PET-OMat-S (machine-learned potential) run on PtNi3Si4 (space group Pm), -2.4% biaxial strain in the (001) plane finished: volume = 12.7 Å³/atom
SevenNet-l3i5 (machine-learned potential) run on NiRuGe4 (space group R-3m) finished: volume = 16.2 Å³/atom
PET-MAD-S 1.6 (machine-learned potential) run on NbMoN2 (space group P3m1), at 8 GPa finished: volume = 12.1 Å³/atom
GFN1-xTB (tight binding) run on Al4P3As (space group Cm), +3.6% equibiaxial strain in (001) finished: volume = 22.3 Å³/atom
PET-OMAD-S (machine-learned potential) run on RhRu (space group P2/m), +1.5% equibiaxial strain in (010) finished: volume = 13.6 Å³/atom
PET-OMat-S (machine-learned potential) run on CoNiC4 (space group R-3m) finished: volume = 7.9 Å³/atom
GGA-PBE run on Fe3Co3LiGe4 (space group R3m), -0.5% equibiaxial strain in (11-20) finished: volume = 12.5 Å³/atom
PET-OMat-S (machine-learned potential) run on Gd2O2Te (gadolinium oxytelluride) (space group I4/mmm) finished: volume = 20.0 Å³/atom; vs measured: volume 19.67 Å³/atom (diffraction)
r²SCAN+D3(BJ) run on AsTe (space group Fm-3m) finished: volume = 25.1 Å³/atom
WC run on Sc2Pd2Pb (space group P4/mbm) finished: volume = 19.1 Å³/atom
optB86b-vdW run on NiPdGeSi (space group Pmm2), at 3 GPa finished: volume = 13.6 Å³/atom
PET-MAD-S 1.6+D3(BJ) (machine-learned potential) run on RbSnBr3 (rubidium tin bromide) (space group Pm-3m) finished: volume = 38.3 Å³/atom
EAM (force field) run on Cu2AgTaTi (space group I4mm) finished: volume = 15.3 Å³/atom
GGA-PBEsol run on ZrTiN2 (space group P4/mmm) finished: volume = 10.7 Å³/atom
rigid-ion Morse (force field) run on SnTi2Ba3O9 (space group Cmmm), -1% equibiaxial strain in (001) finished: volume = 13.1 Å³/atom
GGA-PBEsol run on CuAg2Co5 (space group P3m1) finished: volume = 12.3 Å³/atom
PET-MAD-S 1.6 (machine-learned potential) run on Zn2NaBO3F2 (space group R32), at 5 GPa finished: volume = 11.3 Å³/atom
PBE+D3(BJ) run on PtZrSe4 (space group C2/m) finished: volume = 22.6 Å³/atom
PET-OMAD-S (machine-learned potential) run on TiKRbCl6 (space group F-43m), +1% uniaxial deformation along [001] finished: volume = 26.4 Å³/atom
PET-MAD-S 1.6 (machine-learned potential) run on Al2GaP2As (space group Imm2) finished: volume = 21.2 Å³/atom
LAK run on CSiO4 (space group F-43m) finished: volume = 13.2 Å³/atom
MACE-MPA-0 (machine-learned potential) run on InAg (space group P-6m2) finished: volume = 21.2 Å³/atom
r2SCAN meta-GGA run on SnCoNb (space group F-43m) finished: volume = 17.4 Å³/atom; vs measured: volume 17.53 Å³/atom (diffraction)
GGA-PBE run on AgInO (space group Cmme) (remark: doubtful: it relaxed to a cell whose proportions differ from the given one's by over 8%) finished: volume = 19.8 Å³/atom
SevenNet-l3i5 (machine-learned potential) run on Cd4S3Se (space group P3m1) finished: volume = 27.1 Å³/atom
GGA-PBE run on Ta2O5 (tantalum pentoxide) (space group Pmmn), -0.75% uniaxial deformation along [010] finished: volume = 14.1 Å³/atom; vs measured: unstrained Ta2O5 (Pmmm): volume 12.73 Å³/atom (diffraction)
PBE+U run on OsCrO5 (space group C2/c) finished: volume = 16.0 Å³/atom
PET-OMat-S+D3(BJ) (machine-learned potential) run on ZrHfCl8 (space group P2) finished: volume = 27.5 Å³/atom
PET-OMAD-S (machine-learned potential) run on ZnMgO2 (space group P3m1), -0.8% uniaxial deformation along [11-20] finished: volume = 11.8 Å³/atom
GFN1-xTB (tight binding) run on AlInPAs (space group P3m1) finished: volume = 23.6 Å³/atom
r2SCAN meta-GGA run on AlGa2N3 (space group Immm), +0.5% uniaxial deformation along [001] finished: volume = 9.1 Å³/atom
GGA-PBE run on Co6TiGe3Si3 (space group P3m1), -2% equibiaxial strain in (0001) finished: volume = 12.0 Å³/atom